| crystal | space group | measured | theory | volume [Å³ per atom] |
|---|---|---|---|---|
| B28C3 | P1 | - | SCAN | 7 |
| Cu8Si | Fm-3m | - | r²SCAN | 12 |
| ZrWS5 | Pmn21 | - | r²SCAN+rVV10 | 20 |
| Ba3YWAs5 | C2/c | - | r²SCAN | 32 |
| Ca2Fe3IrGe4 | P1 | - | r²SCAN | 17 |
| Rb3MnGa2O6(OH)4 | P2 | - | r²SCAN | 15 |
| Mn4OsIr2Ga | P4/mmm | - | r²SCAN | 14 |
| CuMnN | P4/mmm | - | r²SCAN | 11 |
| MnRh | Pm-3m | volume 14.20 Å³/atom (diffraction) | r²SCAN+rVV10 | 14 |
| Sc2Te2S | C2/c | - | r²SCAN+rVV10 | 27 |
| Ni3ZrO5 | P-1 | - | r²SCAN+U | 10 |
| Sn2MoTe5 | P-1 | - | r²SCAN+rVV10 | 32 |
| Co3TiS5 | C2/m | - | r²SCAN+rVV10 | 15 |
| MnWO3(SeO4) | C2/m | - | r²SCAN+U+rVV10 | 13 |
| Ti5Mn3C | P4/mmm | - | r²SCAN | 14 |
| Nb2SeS2 | P21/m | - | r²SCAN+rVV10 | 19 |
| LaTa4O12 | Im-3m | - | r²SCAN | 14 |
| Y3Ni6N | P21/m | - | r²SCAN | 15 |
| Sr4Ni2O7 | C2/m | - | r²SCAN+U | 14 |
| PrCd3O5 | R-3m | - | r²SCAN | 16 |
| Cs7(CN)I6 | R3 | - | r²SCAN | 44 |
| MgNi2Al | Fm-3m | - | PBEsol | 13 |
| BiMg2Se3F | C2/m | - | r²SCAN+rVV10 | 22 |
| CuAlSnF7 | P4/nmm | - | r²SCAN+rVV10 | 16 |
| HgAs2S4 | C2 | - | r²SCANh | 26 |
| NiGe6 | P-3m1 | - | r²SCAN | 19 |
| Bi2IrVTe6 | R-3m | - | r²SCAN+rVV10 | 29 |
| AlHf2O3 | Amm2 | - | r²SCAN | 15 |
| Ni2Au2Se5 | P21/m | - | r²SCAN+rVV10 | 20 |
| Cs2VO(SO4)2 | Cc | - | r²SCAN+U+rVV10 | 16 |
| InGa2AlO6 | C2 | - | r²SCAN | 11 |
| Li4MgTiGa2 | P-4m2 | - | PBEsol | 16 |